With DFT (PBE), we obtain for Ta$_3$Ni [Pm$\bar{3}$m] (keeping the Mo$_3$Ni lattice) a net spin moment of 0.00 μ_B/atom.

Measurements on Mo (Im-3m) find an electron–phonon coupling constant of 0.41 (bcc, by McMillan's formula, Coulomb pseudopotential taken as 0.13). With DFT (r2SCAN), we obtain for bcc Mo an electron-phonon coupling strength λ of 0.422 and an electron mean free path at 300 K of 13.18 nm.

As measured, BP (F-43m) has an electron mass of 0.67 m_e (zincblende, 300 K). With DFT (PBE), we obtain for cubic BP a CBM effective mass of 0.31 mₑ.

Calculations on Al$_2$AsSb [P$\bar{4}$m2] ((001) biaxial strain, ε = -0.75%) with PBE+D3(BJ) yield a mean atomic volume of 25.7 Å³/atom.

When unstrained GaP (zincblende, F-43m) is measured, the smallest direct gap is 2.78 eV (300 K). With GW (G0W0@PBE), we obtain for zinc-blende GaP [F$\bar{4}$3m] ((001) biaxial strain, ε = +2.4%) a computed smallest direct gap of 2.365 eV.

When unstrained Ge (Fd-3m) is measured, the volume is 22.64 Å³/atom (298 K, diffraction). With DFT (PBEsol), we obtain for diamond-cubic Ge [Fd$\bar{3}$m] ((001) biaxial strain, ε = -0.75%) a mean atomic volume of 22.6 Å³/atom.

Calculations on WMoN$_2$ [P$\bar{6}$m2] with DFT-LDA yield an electronic DOS in a window of about ±0.2 eV centered on the Fermi energy of 0.513 states/eV per atom and a mean Fermi velocity ⟨v$_F$⟩ of 6.349 10⁵ m/s.

Calculations on K$_2$MgZnF$_6$ [Fm$\bar{3}$m] with DFT-LDA yield a bulk modulus B$_0$ of 91 GPa.

Calculations on zinc-blende ZnSe (-2.4% strain along the [001] axis, no transverse cell relaxation) with Stillinger-Weber (force field) yield a strain energy of 3.830 meV atom⁻¹ and a stress along the uniaxial loading direction (positive for tension) of -2.279 GPa.

With DFT (PBEsol), we obtain for CaC$_2$-I [I4/mmm] (at 20 GPa) a computed band gap of 0.00 eV.

With DFT (PBEsol), we obtain for Li$_8$Te$_3$S [Pm$\bar{3}$m] an orientationally averaged effective hole mass (harmonic average) of 0.486 mₑ, a Voigt–Reuss–Hill shear modulus of 21.77 GPa, a VRH Young's modulus of 52.69 GPa, a max. Γ phonon freq. (computed cell) of 438.4 cm-1, a mixing energy relative to Li$_2$S and Li$_2$Te in the Fm$\bar{3}$m structure of 26.86 meV atom⁻¹ and a Poisson's ratio (Voigt–Reuss–Hill average) of 0.210.

With DFT-LDA, we obtain for CaGaO [P4/nmm] (remark: doubtful: it includes the strain energy of another functional's geometry) a formation enthalpy of -1.94 eV per atom.

Experiment gives CdO (Fm-3m) at ambient pressure a volume of 12.94 Å³/atom (diffraction). With BLYP, we obtain for CdO [Fm-3m] (at 8 GPa) a mean atomic volume of 13.4 Å³/atom.

In the lab, KCl (sylvite, Fm-3m) shows a static permittivity of 4.75 (at 400 MHz). With DFT (PBE), we obtain for B2 KCl a low-frequency dielectric constant of 9.6.

In experiments on Hf (hcp, P63/mmc) at ambient pressure, the band gap is 0 eV (a metal, no gap). Calculations on α-Hf (at 3 GPa) with DFT-LDA yield a computed band gap of 0.00 eV.

Calculations on white tin (Sn) with revPBE yield an electronic DOS in a window of about ±0.2 eV centered on the Fermi energy of 0.468 states/eV per atom and a mean Fermi velocity ⟨v$_F$⟩ of 12.87 10⁵ m/s.